With HSE06, we obtain for K₂O₆SnW in Fm3̄m a computed E_g (direct) of 4.522 eV. With PBEsol, we obtain for K₃SbTe₃ in R3m (remark: without LO-TO splitting) a maximum zone-center phonon frequency (no LO-TO splitting) of 165 cm^-1. With HLE17, we obtain for ordered Zn₀.₇₅Hg₀.₂₅Se₀.₅S₀.₂₅Te₀.₂₅ in Pm a hole effective mass (harmonic mean over directions) of 0.323 m_0. With PBEsol+D3(BJ), we obtain for CdI2-type silicon(IV) sulfide (-1% strain applied along the [112̄0] axis) a strain energy of 1.162 meV/atom and a stress along the uniaxial loading direction (positive for tension) of -2.236 GPa. With SOGGA, we obtain for O₆ScSr₂Ta in P4/mmm a c33 of 359.8 GPa, a c44 of 84.57 GPa, a Poisson's ratio (Hill) of 0.248, a longitudinal wave speed c_L in a polycrystal of 6.891 km/s, a transverse wave speed c_T in a polycrystalline solid of 3.987 km/s and a θ_D from the mean sound velocity of 558.1 K. Calculations on Hf₂IrTi₃ in R3̄m with r²SCAN yield a cell parameter a of 5.518 Å, a cell length c of 12.27 Å, a crystal density of 10.67 g/cm^3, a mean distance to the closest neighbouring atom of 2.733 Å and a mean interatomic distance between hafnium and its 16 nearest neighbouring atoms of 3.172 Å. Calculations on LaLuO₂ in R3̄m with r²SCAN yield a formation energy from the elements of -3.13 eV atom⁻¹. Calculations on K2SnH6 in P-3m1 with r²SCAN yield a computed E_g (direct) of 1.683 eV. Calculations on AsGa₃InN₃ in Cm with LDA yield a formation energy from the elements of -0.48 eV atom⁻¹. Calculations on Mg3MoW2Rh6 in Cmmm with SevenNet-l3i5 (machine-learned potential) (remark: doubtful: it relaxed to a cell whose proportions differ from the given one's by over 8%) yield a volume of 15.4 Å³ per atom. Calculations on KLaRbS₂Te₂Y in P2/m with HSE06 yield a hole effective mass (harmonic mean over directions) of 0.419 m_0, an arithmetic mean of the Voigt and Reuss shear moduli of 19.96 GPa, a modulus of elasticity (Hill average) of 49.45 GPa, a frequency of the highest optical mode at Γ in the computed cell of 224.8 cm^-1, a Poisson's ratio (Hill) of 0.239 and a longitudinal wave speed c_L in a polycrystal of 3.767 km/s. Calculations on KI2 in R-3m with PBEsol yield a lowest ω_opt(Γ) (< 0 if imaginary) of 17.69 cm^-1, a relative permittivity ε_r (electronic contribution, averaged over directions) of 4.324 and a static refractive index n(0) averaged over directions of 2.079. With r²SCAN, we obtain for tellurium disulfide (TeS₂) in P4₁2₁2 a volume of 27.9 Å³ per atom. In the lab, SiO2 (C2221) at ambient pressure shows a volume of 15.08 Å³/atom (diffraction). With r2SCAN+D3(BJ), we obtain for orthorhombic tridymite (SiO2) in C2221 (at 3 GPa) a volume of 12.9 Å³ per atom. Calculations on AlGe₃Ni₄ in Im3̄m with LDA yield a computed energy gap of 0.00 eV. Calculations on SbSrTi in I4/mmm (in the unit cell of SrScSb) with PBEsol yield a lowest ω_opt(Γ) (< 0 if imaginary) of 52.97 cm^-1.